First-principles data

DFT-PBEsol gives ordered Mg0.75Zn0.25S (space group Pm-3m, #221) a lattice constant a of 5.140 Å.
DFT-r2SCAN gives a 2D form of ordered PbSe0.5S0.5 a lattice constant a of 4.310 Å, a mean distance to the nearest neighbour of 2.724 Å, a height between the outermost atoms of 2.883 Å, a mean distance from Se to its 5 nearest neighbours of 2.997 Å and a mean distance from S to its 5 nearest neighbours of 2.972 Å.
PBE+D3(BJ) gives Sb replacing S (Sb_S) (next to 3 Mo) in MoVS4 (space group P-6m2, #187) (1 in 16) a lattice constant a of 3.156 Å, a lattice constant c of 11.78 Å, a mean distance from the doped site to its 3 nearest neighbours of 2.791 Å and a change in volume per atom of 0.389 %.
DFT-PBEsol gives Si substituting for P (site 3 of 4) in GaAlAsP (space group Pm) (1 in 12) a lattice constant a of 6.462 Å, a lattice constant b of 11.79 Å, a lattice constant c of 6.789 Å, a mean distance from the doped site to its 4 nearest neighbours of 2.387 Å and a change in volume per atom of 0.393 %.
DFT-PBE gives S substituting for P in NaMnP (space group P4/nmm) (12.5% S) a lattice constant a of 3.746 Å, a lattice constant c of 7.101 Å, a mean distance from the doped site to its 4 nearest neighbours of 2.292 Å and a change in volume per atom of -0.245 %.
rev-vdW-DF2 predicts that ordered W0.5Mo0.5Se2 (space group Pmmn, #59) has a lattice constant a of 3.303 Å, a lattice constant b of 13.08 Å, a lattice constant c of 5.721 Å, a density of 8.005 g/cm³, a mean distance to the nearest neighbour of 2.539 Å and a mean spacing of the layers of 6.540 Å.
DFT-PBEsol predicts that IrO2 (space group P42/mnm, #136) has a lattice constant a of 4.472 Å and a lattice constant c of 3.153 Å. Experimentally, IrO2 (P42/mnm) has a = 4.49, c = 3.14 Å (rutile).
DFT-PBE predicts that BaSb2O6 (space group P-31m, #162) has a lattice constant a of 5.390 Å, a lattice constant c of 5.841 Å, a density of 5.387 g/cm³, a mean distance to the nearest neighbour of 2.105 Å and a mean distance from Sb to its 6 nearest neighbours of 2.026 Å. As measured, BaSb2O6 (P-31m) has a = 5.304, c = 5.76 Å (lower of two quoted experimental values).
DFT (LDA) predicts that NbO2 (space group Fddd, #70) has a lattice constant a of 5.630 Å, a lattice constant b of 5.633 Å, a lattice constant c of 8.636 Å, a density of 6.059 g/cm³, a mean distance to the nearest neighbour of 1.991 Å and a mean distance from Nb to its 6 nearest neighbours of 2.035 Å. When NbO2 (I41/a) is measured, the density is 5.9 g/cm³ (X-ray).
DFT-r2SCAN predicts that ordered Mg0.5Zn0.5O (space group P3m1, #156) has a lattice constant a of 3.261 Å and a lattice constant c of 5.128 Å.
DFT-PBEsol gives MgAg6Cl8 (space group Fm-3m, #225) a lattice constant a of 10.85 Å.
rev-vdW-DF2 predicts that YNbSe4 (space group P2/m, #10) has a lattice constant a of 5.986 Å, a lattice constant b of 3.731 Å and a lattice constant c of 6.718 Å.
DFT-r2SCAN predicts that ThAu (space group Cmcm) has a lattice constant a of 3.849 Å, a lattice constant b of 11.80 Å and a lattice constant c of 4.594 Å.
DFT-PBE predicts that CdHgSeTe (space group R3m, #160) has a lattice constant a of 4.552 Å and a lattice constant c of 22.29 Å.
DFT-PBE gives Ge substituting for Sb (next to 4 Bi, 2 Sb and 6 Yb) in YbBiSb (space group Amm2) (1 in 12) a lattice constant a of 4.493 Å, a lattice constant b of 4.576 Å, a lattice constant c of 16.72 Å, a mean distance from the doped site to its 12 nearest neighbours of 3.444 Å and a change in volume per atom of -0.755 %.
DFT-PBE gives NaNbO3 (space group R3c) a lattice constant a of 5.547 Å, a lattice constant c of 13.92 Å, a density of 4.404 g/cm³, a mean distance to the nearest neighbour of 2.002 Å and a mean distance from Na to its 6 nearest neighbours of 2.497 Å. In experiments on it, a = 5.481, c = 13.685 Å (12 K, neutron powder diffraction). In experiments on NaNbO3 (orthorhombic, Pbcm), the density is 4.55 g/cm³.